DFT results

With DFT (PBEsol), we obtain for trigonal Sn2CSi (space group P3m1, No. 156) an average DOS within approximately ±0.2 eV of the Fermi level of 0.181 states/eV per atom and an average Fermi velocity of 3.888 10⁵ m/s.

In experiments on unstrained Ta2O5 (Amm2), the band gap is 4.0 eV (powder, diffuse reflectance). With DFT (PBEsol), we obtain for orthorhombic Ta2O5 (space group Cmmm, No. 65) (uniaxial strain ∥ [010]: -1.5%) a calculated minimum vertical band gap of 2.664 eV.

Calculations on monoclinic Al5Co2Ru3 (space group C2/m, No. 12) with PET-OMat-S (machine-learned potential) yield a G_H of 106.7 GPa, an E_VRH of 268.9 GPa, a polycrystalline Poisson's ratio ν (Hill average) of 0.260, a longitudinal sound velocity v_l (polycrystalline) of 6.765 km/s, a speed of sound (shear waves, polycrystal) of 3.855 km/s and a θ_D from elastic constants of 544.5 K.

In experiments on Ru2P (Pnma), the volume is 13.09 Å³/atom (diffraction). Calculations on hexagonal Ru2P (space group P-62m, No. 189) with DFT (PBEsol) yield an atomic volume of 13 Å³/atom.

Calculations on monoclinic GeSiS2Se2 (space group C2, No. 5) (C2-type order, 50% pairs of dissimilar atoms) with DFT-LDA yield a calculated band-gap energy of 1.3 eV.

Calculations on orthorhombic TaScSn2O6 (space group Pmm2, No. 25) with r²SCAN+rVV10 yield an atomic volume of 14 Å³/atom.

Calculations on hexagonal InMo3Te3 (space group P63/m, No. 176) with DFT-LDA yield a B_0 of 46 GPa.

Calculations on monoclinic ordered Cd0.5Hg0.5S (space group Cm, No. 8) (uniaxial strain ∥ [100]: +1%) with DFT (PBEsol) yield an E_strained − E_unstrained of 0.342 meV per atom and an applied uniaxial stress (σ > 0 for tension) of 0.484 GPa.

With PBE+D4, we obtain for CdZnS2 (space group P-4m2) a calculated band-gap energy of 1.4 eV.

With DFT (PBE), we obtain for monoclinic ordered Hf0.25Zr0.75Si (space group Pm, No. 6) an average DOS within approximately ±0.2 eV of the Fermi level of 0.262 states/eV per atom.

With r2SCAN meta-GGA, we obtain for AlTa3C2 MAX phase an average DOS within approximately ±0.4 eV of the Fermi level of 0.174 states/eV per atom.

With DFT (PBE), we obtain for cubic Nb2SrBaO6 (space group Fm-3m, No. 225) a B_0 of 172 GPa.

With SevenNet-0 (machine-learned potential), we obtain for MnPtAgPb (space group P-42m) an E_f of 0.1 eV/atom.

Calculations on rhombohedral GaSc3O6 (space group R3, No. 146) with revTPSS yield an effective mass of electrons of 1.77 m_0.

With DFT (PBE), we obtain for Sn2CGe (space group P-4m2) (remark: without LO-TO splitting) a top zone-centre optical mode of 450 cm⁻¹.

With DFT (PBEsol), we obtain for monoclinic BiTl2SbS4 (space group C2/m, No. 12) an atomic volume of 25 Å³/atom.

Experiment gives Re3B (Cmcm) at ambient pressure a volume of 12.21 Å³/atom (diffraction). With PET-MAD-S 1.6 (machine-learned potential), we obtain for orthorhombic Re3B (space group Cmcm, No. 63) (under 15 GPa) an atomic volume of 12 Å³/atom.

Calculations on rhombohedral NaPSeTe (space group R3m, No. 160) with DFT (PBEsol) yield an atomic volume of 24 Å³/atom.

As measured, SnO2 (rutile, P42/mnm) has an electron mass of 0.24 m_e. Calculations on alpha-PbO2-type SnO2 (space group Pbcn) with optB88-vdW yield an effective mass of electrons of 0.14 m_0.

Calculations on NaZn2BO3F2 (space group C2) (at 5 GPa) with SevenNet-0 (machine-learned potential) yield an atomic volume of 11 Å³/atom.

With DFT-LDA, we obtain for monoclinic TiHfSiGe (space group Pm, No. 6) an atomic volume of 16 Å³/atom.

With PET-MAD-S 1.6+D3(BJ) (machine-learned potential), we obtain for an isolated sheet of As2Te3 (uniaxial strain ε_xx = +0.75%, x ∥ shortest lattice vector) a lowest zone-center optical phonon frequency (negative if imaginary) of 24.74 cm⁻¹.

With r2SCAN meta-GGA, we obtain for orthorhombic MnGaSr2O5F (space group Pmmm, No. 47) (strained +4.5% in shear between [100] and [001]) (remark: not the ground state; doubtful) an average DOS within approximately ±0.2 eV of the Fermi level of 0.043 states/eV per atom and a DOS spin polarization near E_F of -14.48 %.

Calculations on hcp Pd (space group P63/mmc) (+2% biaxial strain in the (10-10) plane, other dimensions held) with DFT (PBEsol) yield a lowest zone-center optical phonon frequency (negative if imaginary) of 56.99 cm⁻¹.

Calculations on Li3PS4 (space group I-42m) (at 2.5 GPa) with r2SCAN meta-GGA yield a lowest zone-center optical phonon frequency (negative if imaginary) of 99.38 cm⁻¹.

Calculations on Sn3TeSSe4 (space group Cm) (on the lattice of Pt3TeSSe4) with HSE06 hybrid DFT yield a calculated band-gap energy of 0.0 eV.

Calculations on cubic Co2ZnGe (space group Fm-3m, No. 225) with PW91 yield an average DOS within approximately ±0.2 eV of the Fermi level of 0.642 states/eV per atom, an average Fermi velocity of 2.869 10⁵ m/s, a DOS spin polarization near E_F of 41.00 % and a maximum local spin moment of 0.222 μ_B.

Calculations on NiCuAl2 (space group P4mm) with PET-OMat-S (machine-learned potential) yield an atomic volume of 13 Å³/atom.

In the lab, unstrained Ag3SbS3 (pyrargyrite, R3c) shows a band gap of 1.8 eV. Calculations on pyrargyrite Ag3SbS3 ((0001)-plane biaxial strain: -2.4%) with HSE06@PBE yield a calculated band-gap energy of 1.1 eV.

Calculations on monoclinic BiAgO2 (space group C2/m, No. 12) with HSE06@PBE yield a calculated band-gap energy of 2.2 eV.

Calculations on hexagonal TiSiO4 (space group P-6m2, No. 187) with r2SCAN meta-GGA yield a lowest zone-center optical phonon frequency (negative if imaginary) of -37.90 cm⁻¹.

With PET-OMat-S (machine-learned potential), we obtain for trigonal Cr8Ti2ZrHf (space group P3m1, No. 156) a C44 of 43.71 GPa.